DFT results

compound & symmetry & case & functional & remark & result & lab value \\
\hline
rosiaite (lead metaantimonate) & - & - & PBE & - & lattice constant a 5.382 Å; lattice constant c 5.471 Å; theoretical density 6.614 g/cc; average nearest-neighbor distance ⟨d$_{NN}$⟩ 2.089 Å; average distance d$_{avg}$ from Sb to the 6 nearest atoms 2.025 Å & a = 5.301, c = 5.379 Å (diffraction) \\
monoclinic ordered MgGe$_{0.5}$Si$_{0.5}$N$_{2}$ & P2$_{1}$ & - & PBEsol & - & lattice constant a 5.390 Å; lattice parameter b 5.073 Å; lattice constant c 6.550 Å & - \\
MgZnO2 & Cm & - & LDA & - & lattice constant a 11.57 Å; lattice parameter b 3.234 Å; lattice constant c 5.548 Å; theoretical density 4.409 g/cc; average nearest-neighbor distance ⟨d$_{NN}$⟩ 1.947 Å; lattice angle β of the conventional cell 118.0 deg & - \\
monoclinic Al$_{2}$GaN$_{3}$ & Pm & - & PBE & - & lattice constant a 5.446 Å; lattice parameter b 3.149 Å; lattice constant c 7.708 Å; theoretical density 4.164 g/cc; average nearest-neighbor distance ⟨d$_{NN}$⟩ 1.913 Å; lattice angle β of the conventional cell 90.11 deg & - \\
tetragonal Al$_{2}$RhRu & P4/mmm & - & PBE & - & lattice constant a 3.002 Å; lattice constant c 12.01 Å; theoretical density 7.914 g/cc; average nearest-neighbor distance ⟨d$_{NN}$⟩ 2.581 Å; min. internuclear distance 2.568 Å & - \\
tetragonal Cu$_{2}$NiCo & P4mm & under -3.6% of biaxial strain in the (001) plane & LDA & - & lattice constant a 2.359 Å; lattice constant c 7.299 Å & - \\
rhombohedral CSi$_{7}$ & R3m & - & PBEsol & - & lattice constant a 3.656 Å; lattice constant c 36.38 Å; theoretical density 2.468 g/cc; average nearest-neighbor distance ⟨d$_{NN}$⟩ 2.180 Å; min. internuclear distance 1.911 Å & - \\
hexagonal WNbS$_{4}$ & P$\bar{6}$m2 & - & PBE+D3(BJ) & - & lattice constant a 3.226 Å; lattice constant c 12.00 Å & - \\
orthorhombic MoW$_{2}$N$_{3}$ & Amm2 & P$_\text{N}$ center (next to 4 Mo and 2 W), under +1% of biaxial strain in the (001) plane ({10-10} on the underlying hexagonal axes), 6.67% P & PBEsol & - & lattice constant a 2.890 Å; lattice parameter b 2.875 Å; lattice constant c 14.97 Å; average distance from the dopant site to its 6 nearest neighbors 2.340 Å; per-atom volume change ΔV/V$_{0}$ 1.814 % & - \\
tetragonal ordered AlAs$_{0.25}$Sb$_{0.75}$ & I$\bar{4}$2m & Pb$_\text{Al}$ center, 12.5% Pb & r²SCAN & - & lattice constant a 6.145 Å; lattice constant c 12.28 Å; average distance from the dopant site to its 4 nearest neighbors 2.915 Å; per-atom volume change ΔV/V$_{0}$ 4.494 % & - \\
monoclinic ordered Ge$_{0.25}$Si$_{0.75}$ & P2/m & - & PBEsol & - & lattice constant a 6.378 Å; lattice parameter b 3.868 Å; lattice constant c 6.678 Å; theoretical density 3.163 g/cc; average nearest-neighbor distance ⟨d$_{NN}$⟩ 2.356 Å; lattice angle β of the conventional cell 90.01 deg & - \\
double perovskite MoMnBa$_{2}$O$_{6}$ & Fm$\bar{3}$m & - & r²SCAN & - & lattice constant a 8.187 Å & a = 8.182 Å (diffraction) \\
CuSr$_{2}$O$_{2}$I$_{2}$ & - & 2D sheet & PBE & - & lattice constant a 4.064 Å; vertical height h between the lowest and highest atoms 6.903 Å & - \\
C54 titanium digermanide & Fddd & Zn$_\text{Ge}$ center, 1 in 24 & PBEsol & - & lattice constant a 4.990 Å; lattice parameter b 8.521 Å; lattice constant c 8.750 Å; average distance from the dopant site to its 10 nearest neighbors 2.752 Å; per-atom volume change ΔV/V$_{0}$ 0.139 % & - \\
trigonal PtSnS$_{2}$Se$_{2}$ & P3m1 & - & r²SCAN+D3(BJ) & - & lattice constant a 3.679 Å; lattice constant c 23.08 Å & - \\
monoclinic IrRh$_{3}$O$_{8}$ & C2/m & - & PBE & - & lattice constant a 9.067 Å; lattice parameter b 6.259 Å; lattice constant c 4.535 Å & - \\
γ-indium monoselenide & - & Hg$_\text{In}$ center (site 2 of 2), 1 in 14 & PBE+D3(BJ) & - & lattice constant a 4.046 Å; lattice constant c 24.49 Å; average distance from the dopant site to its 4 nearest neighbors 2.726 Å; per-atom volume change ΔV/V$_{0}$ -0.644 % & - \\
orthorhombic PtCoSi$_{2}$ & Pmc2$_{1}$ & - & PBE & - & lattice constant a 3.407 Å; lattice parameter b 5.957 Å; lattice constant c 5.312 Å & - \\
trigonal In$_{5}$AlN$_{6}$ & P31m & - & PBE & - & lattice constant a 6.053 Å; lattice constant c 5.649 Å; theoretical density 6.348 g/cc; average nearest-neighbor distance ⟨d$_{NN}$⟩ 2.062 Å; min. internuclear distance 1.913 Å & - \\
trigonal Al$_{3}$Ga$_{3}$PSb$_{5}$ & P3m1 & - & LDA & - & lattice constant a 4.228 Å; lattice constant c 20.75 Å & - \\
rhombohedral CrTiC$_{2}$ & R$\bar{3}$m & N$_\text{C}$ center, 1 in 14 & PBE & doubtful & lattice constant a 2.971 Å; lattice constant c 14.52 Å; average distance from the dopant site to its 6 nearest neighbors 2.139 Å; per-atom volume change ΔV/V$_{0}$ 0.550 % & - \\
TaSi2 & - & (001) film, about 8 Å thick & PBEsol & - & lattice constant a 3.259 Å; average nearest-neighbor distance ⟨d$_{NN}$⟩ 2.545 Å; vertical height h between the lowest and highest atoms 6.327 Å & - \\
cubic lanthanum monoxide (LaO) & Fm$\bar{3}$m & - & PBEsol & - & lattice constant a 5.092 Å; theoretical density 7.793 g/cc; average nearest-neighbor distance ⟨d$_{NN}$⟩ 2.546 Å; min. internuclear distance 2.546 Å & a = 5.144 Å (rock salt, phase prepared at high pressure) \\
VInP2I2 & No. 187 & Cl_I, 1 in 8 & PBE+D3(BJ) & - & lattice constant a 3.743 Å; lattice constant c 12.24 Å; average distance from the dopant site to its 3 nearest neighbors 2.806 Å; per-atom volume change ΔV/V$_{0}$ -1.679 % & - \\